Calculated properties

At the GGA-PBE level, the (11$\bar{2}$0) surface of PtTe in R$\bar{3}$m (film thickness 7.9 Å) shows a DOS near E$_{F}$ (about ±0.2 eV) of 0.488 states/eV per atom.
At the r²SCAN level, SnGe in R3m (remark: doubtful: it includes the strain energy of another functional's geometry) shows an E$_{f}$ of 0.1 eV atom⁻¹.
At the DFT-LDA level, a sheet of MgSn3O4 in I4mm (2 layers) (remark: doubtful) shows an EA of 3.8 eV.
At the GGA-PBEsol level, In$_{\mathrm{Sn}}$ in ordered Sn$_{0.125}$Ge$_{0.875}$ in P3m1 (1/4 substitution) shows a cell parameter a of 4.083 angstrom, a c of 13.46 angstrom, an average distance from the impurity site to the 4 nearest atoms of 2.580 angstrom and a volume change per atom of -0.269 %.
According to DFT-LDA, neutral As$_{\mathrm{Rh}}$ in RhNiAs in P4/nmm (supercell of 24 atoms) has a DOS near E$_{F}$ (about ±0.4 eV) of 0.402 states/eV per atom.
According to GGA-PBEsol, LiNb$_{2}$O$_{5}$ in P2/m has a DOS near E$_{F}$ (about ±0.4 eV) of 0.190 states/eV per atom.
At the HSE06@PBE level, the (1 1 0) surface of CsTlClI in P4mm (film thickness 13.7 Å) shows an EA of 1.7 eV.
At the r²SCAN+D3(BJ) level, the (10-10) surface of wurtzite MgTe in P63mc (4.0 Å film) shows an ionization potential (IP) of 6.1 eV.
According to GGA-PBEsol, the (010) surface of IrPtGeSi in Pmc21 (18.2 Å film) has a specific surface energy of 2.1 J m⁻².
At the GGA-PBEsol level, the (1 0 0) surface of TaRuN in P4/nmm (film thickness 4.5 Å) (remark: doubtful: it includes the strain energy of another functional's geometry) shows a specific surface energy of 3.2 J m⁻².
At the r²SCAN level, Mn substituting for Ni in CoPdNi in P3m1 (25% Mn) shows a DOS near E$_{F}$ (about ±0.4 eV) of 0.882 states/eV per atom, a near-E$_{F}$ spin polarization of -68.65 %, a net μ$_{spin}$ per cell of 14.95 Bohr magnetons and a largest on-site spin moment of 3.787 Bohr magnetons.
According to SevenNet-0 (machine-learned potential), Mn$_{2}$PtNi$_{9}$ in Cmmm has a K$_{0}$ of 192 GPa.
At the GGA-PBEsol level, the (10$\bar{1}$0) surface of ZrNiAl in P$\bar{6}$2m (film thickness 5.9 Å) shows a DOS near E$_{F}$ (about ±0.2 eV) of 0.925 states/eV per atom.
At the r²SCAN+rVV10 level, fcc Th shows a cell volume per atom of 32 Å³ per atom. When it is measured, the volume is 32.86 Å³/atom (diffraction).
According to GGA-PBEsol, the (0 1 0) surface of ordered W$_{0.8}$Mo$_{0.2}$ in Fmmm (film thickness 6.7 Å) has a specific surface energy of 3.6 J m⁻².
At the GGA-PBE level, Mn$_{\mathrm{Zn}}$ (site 3 of 3) in ordered Mg$_{0.25}$Zn$_{0.75}$O in P3m1 (1/12 substitution) shows a net μ$_{spin}$ per cell of 4.993 Bohr magnetons and a largest on-site spin moment of 4.818 Bohr magnetons.